First-principles data

LC-ωPBE run on alpha-SrAl2O4, geometry optimized with r2SCAN finished: calculated least direct gap = 11.54 eV; vs observed: band gap 6.5 eV
CAM-B3LYP run on BiO(IO3) in Pca21, on the r2SCAN+rVV10 structure finished: calculated least direct gap = 6.71 eV
PBEsol run on Cs2CdSn3Se8 in #19 finished: calculated least direct gap = 1.04 eV; vs observed: band gap 2.16 eV (orthorhombic)
TASK run on CdI2-type ZrSe2, structure from r2SCAN with the rVV10 vdW correction finished: calculated least direct gap = 1.79 eV; vs observed: smallest direct gap 1.61 eV
HSE06 run on α-FeP4 in P21/c, on the r2SCAN structure finished: calculated least direct gap = 2.15 eV; vs observed: band gap 0.32 eV (monoclinic, 300 K, thermal gap, twice the resistivity activation energy, resistivity vs temperature)
r²SCAN0 run on BaLa2In2S7 in Pbam, on the r2SCAN structure finished: calculated least direct gap = 3.17 eV
CAM-B3LYP run on Pb2Nb2O3(SeO3)4 in #15, geometry optimized with r2SCAN finished: calculated least direct gap = 6.86 eV
LAK run on Na2In2SiS6 in #9 finished: calculated least direct gap = 2.97 eV; vs observed: band gap 3.27 eV (monoclinic)
B3LYP run on BaGa4Se7 in #7, structure from r2SCAN with the rVV10 vdW correction finished: calculated least direct gap = 2.89 eV; vs observed: band gap 2.73 eV
DD-RSH-CAM with spin-orbit coupling run on Ba3ThSe7 in Imm2, on the r2SCAN+rVV10 structure finished: calculated least direct gap = 2.15 eV
r²SCANh run on half-Heusler YNiSb finished: calculated least direct gap = 1.64 eV
DD-RSH-CAM with spin-orbit coupling run on CsCl-type CsAu in #221, geometry optimized with r2SCAN finished: calculated least direct gap = 1.62 eV